{"formula": "WPd4", "sg": "I4/m, tetragonal", "xc": "DFT-HSE06", "calculated band gap [eV]": 0.0}
{"formula": "K2WOCl5", "sg": "I4mm", "case": "on the lattice of Rb2WOCl5", "xc": "DFT-PBEsol", "remark": "without LO-TO splitting", "top zone-centre optical mode [cm⁻¹]": 950}
{"formula": "Mg4LaZn", "sg": "P4/mmm, tetragonal", "xc": "r2SCAN+rVV10", "remark": "doubtful", "average DOS within approximately ±0.2 eV of the Fermi level [states/eV per atom]": 0.408}
{"formula": "YZrZn4", "sg": "F-43m, cubic", "case": "on the lattice of YZrAl4", "xc": "DFT-PBEsol", "remark": "without LO-TO splitting", "top zone-centre optical mode [cm⁻¹]": 207}
{"formula": "Al4TeSe2S", "sg": "Pm, monoclinic", "xc": "MACE-MPA-0+D3(BJ) (machine-learned potential)", "remark": "without LO-TO splitting", "top zone-centre optical mode [cm⁻¹]": 419}
{"formula": "SiSnO4", "sg": "P21/c", "xc": "PET-OMAD-S (machine-learned potential)", "remark": "without LO-TO splitting", "top zone-centre optical mode [cm⁻¹]": 818}
{"formula": "AlGa11", "sg": "Cm, monoclinic", "xc": "PET-OMAD-S (machine-learned potential)", "Hill-averaged shear modulus GH [GPa]": 21.97, "modulus of elasticity (Hill average) [GPa]": 57.38, "highest Γ-point phonon frequency of the simulation cell [cm⁻¹]": 357.3, "Poisson's ratio (Hill)": 0.306, "polycrystalline longitudinal sound velocity [km s⁻¹]": 3.918, "shear sound speed (polycrystalline) [km s⁻¹]": 2.071}
{"formula": "Ba3SrSn8", "sg": "Pmn21", "xc": "DFT-r2SCAN", "remark": "doubtful: the gap is so narrow that the bands may be inverted", "conduction-band effective mass [m_0]": 0.26}
{"formula": "GaAl3N4", "sg": "R-3m", "case": "-0.75% uniaxial strain along [1-100]", "xc": "DFT-r2SCAN", "calculated lowest direct band-gap energy E_dir [eV]": 4.657, "experiment": "Al0.75Ga0.25N (alloy, wurtzite, P63mc): band gap 5.25 eV (film, 300 K, deep-UV photoluminescence)"}
{"formula": "HfPd", "sg": "Pmma, orthorhombic", "xc": "DFT-r2SCAN", "ΔEf [eV atom⁻¹]": -0.6, "experiment": "HfPd (Cmcm): formation enthalpy -134.8 kJ/mol, or -0.6986 eV/atom (high-temperature mixing calorimetry at 1400 K)"}
{"formula": "Ca2BiSbO6", "sg": "R3", "xc": "DFT-r2SCAN", "remark": "doubtful", "direction-averaged hole mass mh (harmonic mean) [m_0]": 1.770}
{"formula": "IrCu", "sg": "R-3m, rhombohedral", "xc": "optB88-vdW", "remark": "without LO-TO splitting", "top zone-centre optical mode [cm⁻¹]": 246}
{"formula": "Ti2PdN", "sg": "R3m, rhombohedral", "xc": "OFR2", "calculated band gap [eV]": 0.0}
{"formula": "beta-Ga2O3", "sg": "C2/m", "case": "-1.5% biaxial strain in the (001) plane", "xc": "GFN1-xTB (tight binding)", "strain energy per atom [meV per atom]": 3.982, "average in-plane normal stress (+ tensile, − compressive) [GPa]": -3.897}
{"formula": "zirconium disulfide (ZrS2)", "sg": "R-3m, rhombohedral", "case": "+2% biaxial strain in the (0001) plane", "xc": "MACE-MPA-0+D3(BJ) (machine-learned potential)", "atomic volume [Å³/atom]": 23}
{"formula": "Al4PAsSb2", "sg": "P-4m2", "xc": "DFT-r2SCAN", "ΔEf [eV atom⁻¹]": -0.4}